Calculated properties

Crystal	Space group	System	Method	Theoretical bandgap [eV]	measured
ReO3	P6/mmm, No. 191	-	DFT-PBEsol	0.00	ReO3 (Pm-3m): band gap 0 eV (a metal, no gap)
(110) TaRu3Al2 surface	P4/mmm, No. 123	8.7 Å thick film	DFT-HSE06	0.00	-
(11-20) Mn2IrN surface	P-6m2, No. 187	4.0 Å thick film	DFT-HSE06	0.00	-
Ir2RhSn4	P1, No. 1	-	BEEF-vdW	0.00	-